Simulation summary

Task: estimate the PET-OMAD-S (machine-learned potential) result for SnSi2Ge3 in I-4m2.
Answer: heat of formation 0.05 eV/atom

Task: estimate the PBE+D3(BJ) result for In4Ga2Se5S in Cm.
Answer: heat of formation -0.52 eV/atom

Task: estimate the DFT-PBEsol result for GeSiO4 in C2221.
Answer: heat of formation -2.26 eV/atom

Task: estimate the rSCAN result for MoSeTe in P63mc (remark: doubtful: it includes the strain energy of another functional's geometry).
Answer: heat of formation -0.50 eV/atom

Task: estimate the DFT (LDA) result for CaGa2 in P63/mmc (remark: doubtful: it includes the strain energy of another functional's geometry).
Answer: heat of formation -0.62 eV/atom
Measurements on it find a formation enthalpy of -116 kJ/mol (give or take 0.05, at 298 K, by liquid-gallium solution calorimetry).

Task: estimate the MACE-MPA-0 (machine-learned potential) result for fluorite-type CoSi2.
Answer: heat of formation -0.49 eV/atom
In the lab, it shows a formation enthalpy of -24.6 kcal/mol, or -0.356 eV/atom (298 K).

Q: What does DFT-PBEsol give for PbPd2As2 in P4/nmm (remark: doubtful: it includes the strain energy of another functional's geometry)?
A: The heat of formation is -0.26 eV/atom.

Task: estimate the DFT-PBE result for Al2GaP2As in Imm2 (remark: doubtful: it includes the strain energy of another functional's geometry).
Answer: heat of formation -0.51 eV/atom

Q: What does PET-OMAD-S+D3(BJ) (machine-learned potential) give for CsAg3S2 in C2/m?
A: The heat of formation is -0.47 eV/atom.

Q: What does PBE+D3(BJ) give for a sheet of In3Se2S in Cm (1 layer)?
A: The heat of formation is -0.45 eV/atom.

Q: What does DFT-PBE give for ordered Ca0.25Sr0.75 in Pm-3m?
A: The heat of formation is 0.01 eV/atom.

Task: estimate the rev-vdW-DF2 result for HfSnS4 in Imma (remark: doubtful: it includes the strain energy of another functional's geometry).
Answer: heat of formation -1.05 eV/atom

Q: What does DFT-PBEsol give for Cd6Te2S3Se in Cm?
A: The heat of formation is -0.51 eV/atom.

Task: estimate the DFT-PBE result for Co4AlGa3 in Im-3m.
Answer: heat of formation -0.34 eV/atom

Q: What does DFT-PBEsol give for Ga3BP4 in P-43m?
A: The heat of formation is -0.28 eV/atom.

Q: What does rev-vdW-DF2 give for HSnPO3 in Cc?
A: The heat of formation is -1.63 eV/atom.